## IrCo₂Cu₂Al₁₀ (P4mm), ε_biax = +1% in the (001) plane
DFT (PBEsol) results
atomic volume: 15.8 Å³/atom

## Ta₂Nb₂WGe₅ (R3̄m)
DFT (PBEsol) results
ρ: 10.49 g/cm³
⟨dNN⟩: 2.576 Å
length of lattice vector a: 3.663 Å
cell parameter along the c axis: 44.72 Å
average nearest-neighbor distance at the 6-coordinate Ge site: 2.587 Å

## WMoN2 (P3m1)
r2SCAN meta-GGA results
mean density of states in a window of roughly ±0.4 eV centred on EF: 0.361 states/eV per atom

## Er₂CoGe₂ (C2/m)
DFT (PBE) results
ΔEf: -0.76 eV per atom

## Fe₂RhPt₃Ni₂ (Cmmm)
DFT (PBEsol) results
mean density of states in a window of roughly ±0.2 eV centred on EF: 0.816 states/eV per atom
spin polarization ratio near the Fermi energy: -29.32 %
maximum spin magnetic moment on a single atom: 3.072 Bohr magnetons

## CdZnSSe (Pmc2₁)
RPBE results
calculated minimum direct band gap: 1.230 eV
measured: Cd0.5Zn0.5S0.5Se0.5 (wurtzite, P63mc): band gap 2.43 eV (film, 300 K, optical transmission)

## SnGe2SiO8 (C2/m), +3% biaxial strain in the (001) plane
DFT-LDA results
atomic volume: 9.6 Å³/atom

## Zr₃O (R32), ε_[112̄0] = -2%, uniaxial
SevenNet-0 (machine-learned potential) results
atomic volume: 18.2 Å³/atom
measured: unstrained Zr3O (R-3c): volume 17.83 Å³/atom (diffraction)

## ordered Sn₀.₅Ge₀.₅O (P4/nmm)
HSE06 hybrid DFT results
calculated VBM–CBM gap: 1.25 eV

## Pb2ScTaO6 (Pmm2)
rVV10 results
ρ: 8.666 g/cm³
⟨dNN⟩: 2.076 Å
length of lattice vector a: 4.066 Å
b: 8.218 Å
cell parameter along the c axis: 4.223 Å
average nearest-neighbor distance at the 5-coordinate Sc site: 2.087 Å

## HfTiSe₂Te₂, ultrathin sheet, at the lattice parameters of HfZrSe₂Te₂
DFT (PBEsol) results
remark: doubtful
work function: 5.02 eV

## rock salt titanium(III) nitride (Fm3̄m)
r2SCAN meta-GGA results
compression modulus: 295 GPa
measured: bulk modulus 277 GPa

## TlSbO₂ (P4mm), -2.25% equibiaxial strain in (001), other strain components zero
PBE+D3(BJ) results
lowest Γ-point phonon frequency excluding acoustic modes (imaginary reported as negative): 82.97 cm^-1
average electronic part of the relative permittivity: 7.559
orientationally averaged refractive index in the long-wavelength limit: 2.749

## PdNiGe (P4/nmm)
DFT (PBEsol) results
ρλ product along [001]: 31.88 10⁻¹⁶ Ω m²

## Ba₂Ru₂N₃F₃ (Fmm2), ε_[100] = -1.6%, uniaxial
DFT (PBE) results
mean density of states in a window of roughly ±0.2 eV centred on EF: 0.178 states/eV per atom
E_strain: 0.941 meV atom⁻¹
axial stress under uniaxial loading (tensile positive): -1.022 GPa

## rhombohedral bismuth iron oxide (R3c), ε_[112̄0] = -1%, uniaxial
DFT (PBE) results
remark: not the ground state
total magnetic moment per atom: 0.78 μ_B/atom
measured: BiFeO3 (perovskite): saturation moment per atom 0.01 μB (in a saturating field, 5 K, weak ferromagnetism of canted antiferromagnet, epitaxial film, SQUID magnetometry)

## TiO2(B) (C2/m), +0.75% uniaxial strain along [010]
DFT (PBEsol) results
E_strain: 0.462 meV atom⁻¹
axial stress under uniaxial loading (tensile positive): 1.835 GPa

## PbSnS₂ (R3̄m), at the lattice parameters of PbSnSe₂
DFT (PBE) results
⟨dNN⟩: 3.053 Å
average nearest-neighbor distance at the 6-coordinate S site: 3.067 Å

## ordered Sn₀.₁₂₅Ge₀.₁₂₅Si₀.₇₅ (P4̄2m), under an applied pressure of 0.5 GPa
SevenNet-0 (machine-learned potential) results
lowest Γ-point phonon frequency excluding acoustic modes (imaginary reported as negative): 105.9 cm^-1

## NbW₅ (Cmmm), under an applied pressure of 3 GPa
DFT (PBE) results
mean density of states in a window of roughly ±0.2 eV centred on EF: 0.422 states/eV per atom

## Pt2SbAs (P-6m2), +2% biaxial strain in the (0001) plane, other dimensions held
DFT (PBEsol) results
⟨dNN⟩: 2.701 Å
minimum distance from As to its nearest neighbors: 2.723 Å
longest As–neighbour distance in the first coordination sphere: 2.723 Å

## TiAg (Pm3̄m), at the lattice parameters of MgAg
r2SCAN meta-GGA results
mean density of states in a window of roughly ±0.2 eV centred on EF: 0.740 states/eV per atom
average electron speed at the Fermi level: 3.677 10⁵ m/s
spin polarization ratio near the Fermi energy: 5.98 %
maximum spin magnetic moment on a single atom: 0.740 Bohr magnetons

## PbGe₃Te₄ (Cm)
PET-OMat-S (machine-learned potential) results
atomic volume: 30.4 Å³/atom

## Sc₂InAl₂N₅ (C2/m), ε_biax = -1% in the (010) plane
PET-OMat-S (machine-learned potential) results
E_strain: 2.986 meV atom⁻¹
average in-plane stress (tensile positive): -4.515 GPa

## BaSrTi2O6 (Amm2)
mBJ results
remark: doubtful
mh* (harmonic average over directions): 1.394 m_e

## Al3InN4 (I4/mmm)
MACE-MPA-0 (machine-learned potential) results
lowest Γ-point phonon frequency excluding acoustic modes (imaginary reported as negative): 90.67 cm^-1

## ZnSiN2 (R3m)
HSE06 hybrid DFT results
calculated minimum direct band gap: 1.982 eV

## TaVSi₄ (C222)
PET-OMat-S (machine-learned potential) results
θD^el: 593.7 K

## V4Zn5 (I4/mmm), -0.8% biaxial strain in the (001) plane
DFT (PBEsol) results
mean density of states in a window of roughly ±0.2 eV centred on EF: 0.708 states/eV per atom
E_strain: 0.880 meV atom⁻¹
average in-plane stress (tensile positive): -0.903 GPa

## Zr₃Ti₃CrN₇ (Cm)
DFT (PBE) results
total magnetic moment per atom: 0.17 μ_B/atom

## zinc-blende SiGe (F-43m)
DFT-LDA results
atomic volume: 20.6 Å³/atom

## ordered Ge₀.₂₅Si₀.₇₅O₂ (Immm), [010], [100] shear strain component = +2.25%
rigid-ion Morse (force field) results
E_strain: 2.387 meV atom⁻¹
σ_shear: 3.957 GPa